Experiment gives CdIn2Te4 (I-4) a density of 5.9 g/cm³ (defect chalcopyrite) and a = 6.204, c = 12.4 Å (thiogallate). defect chalcopyrite CdIn2Te4 was studied in DFT-PBE, where its density ρ equals 5.488 g cm⁻³, its average nearest-neighbor distance ⟨dNN⟩ equals 2.843 Å, its lattice parameter a equals 6.384 Å, its unit-cell edge length c equals 12.66 Å and its average nearest-neighbor distance at the 4-coordinate In site equals 2.842 Å.
Within DFT-PBEsol, AsMg6Sb3 in R-3m is found to have a calculated direct gap Eg,dir of 0.209 eV.
Within DFT-PBE, Cd3Pd in Pm-3m is found to have a density of states within about 0.2 eV of the Fermi energy of 0.319 states/eV per atom, an average Fermi velocity of 11.66 10⁵ m/s, a directionally averaged bare plasma frequency of 8.072 eV and a mean ρ0 × λ over crystal directions of 9.216 10⁻¹⁶ Ω m².
Within HSE03, GeO8SiTi2 in Imm2 (lattice fixed to that of Sn2SiGeO8) is found to have a calculated band-gap energy of 2.67 eV.
In the lab, unstrained CsI (Pm-3m) shows a band gap of 6.0 eV. B1 CsI (-3% (001) biaxial strain) was studied in DFT-HSE06, where its calculated direct gap Eg,dir equals 5.119 eV.
Within DFT-HSE06, Ce3HfO8 in P4/mmm (under 4.5 GPa) is found to have a calculated direct gap Eg,dir of 3.590 eV.
AsLi2PS6 in Cm ((100) biaxial strain, ε∥ = +3%, ε⊥ = 0) was studied in PBE+SOC (remark: doubtful), where its hole conductivity effective mass (directional harmonic mean) equals 1.089 mₑ.
Ag5CuSn6 in P-3m1 (-1% (0001) biaxial strain) was studied in vdW-DF-cx, where its density of states within about 0.4 eV of the Fermi energy equals 0.356 states/eV per atom and its mean biaxial stress (tension positive) equals -1.261 GPa.
YSc2N3 in Cmcm was studied in DFT (LDA), where its calculated direct gap Eg,dir equals 0.410 eV.
Experiment gives Sn (Fd-3m) a volume of 34.19 Å³/atom (diffraction). Within PBE+D3(BJ), alpha-Sn is found to have a V/N of 35.5 A^3/atom.
Mn2OS in P-6m2 (under 10 GPa) was studied in DFT-r2SCAN (remark: doubtful), where its average Fermi velocity equals 2.556 10⁵ m/s.
Ge3Ta5 in I4/mcm was studied in PW91, where its density of states within about 0.4 eV of the Fermi energy equals 0.501 states/eV per atom.
Within DFT-PBE, O3PbZr in Pm-3m (lattice fixed to that of PbTiO3) is found to have an average nearest-neighbor distance ⟨dNN⟩ of 2.146 Å and an average nearest-neighbor distance at the 6-coordinate Zr site of 1.982 Å.
Within GW (G₀W₀@PBEsol), As2Ga3P in P3m1 (+0.75% (0001) biaxial strain) (remark: doubtful: the k-mesh, or the interpolation on it, may be too coarse) is found to have a calculated band-gap energy of 1.09 eV.
When RbS2Y (R-3m) is measured, the band gap is 4.04 eV (doped, band edge in photoluminescence excitation). Within GW (G₀W₀@PBE), RbS2Y in R-3m (-2% (11-20) biaxial strain) is found to have a calculated band-gap energy of 3.74 eV.
Within PET-OMAD-S (machine-learned potential), Ba2O9SrTi3 in P4mm (-2.4% (001) biaxial strain) is found to have a V/N of 12.3 A^3/atom.
InBAs2 in R3m was studied in PW91, where its V/N equals 21.8 A^3/atom.
GeHf4O16SiTi2 in P-4m2 was studied in DFT-PBE, where its electron band mass equals 1.71 mₑ.
Within CHGNet 0.3.0 (machine-learned potential), SrScCu10 in P6/mmm (at 16 GPa) is found to have a V/N of 12.9 A^3/atom.
GaKZn2 in F-43m was studied in PET-MAD-S 1.6 (machine-learned potential), where its V/N equals 21.5 A^3/atom.
MnO2Zn in Cm was studied in SCAN, where its magnetization M equals 0.00 μ_B/atom.
Within revTPSS, C2PbSi in Pmm2 is found to have a density of states within about 0.2 eV of the Fermi energy of 0.300 states/eV per atom and an average Fermi velocity of 8.208 10⁵ m/s.
Co2NiSi6 in I4/mmm was studied in DFT-r2SCAN, where its density of states within about 0.2 eV of the Fermi energy equals 0.227 states/eV per atom.
Experiment gives unstrained NNaO3 (nitratine, R-3c) a refractive index of 1.5 (at 589 nm, mean refractive index). Experiment gives unstrained NNaO3 (nitratite, R-3c) a size of the birefringence of 0.251 (at 589 nm, uniaxial negative). Within DFT (LDA), soda niter (NNaO3) (+2.4% (0001) biaxial strain) is found to have a one-third of the trace of the high-frequency dielectric tensor of 2.302, a mean long-wavelength refractive index of 1.517 and a birefringence n∥ − n⊥ relative to the optic axis of -0.232.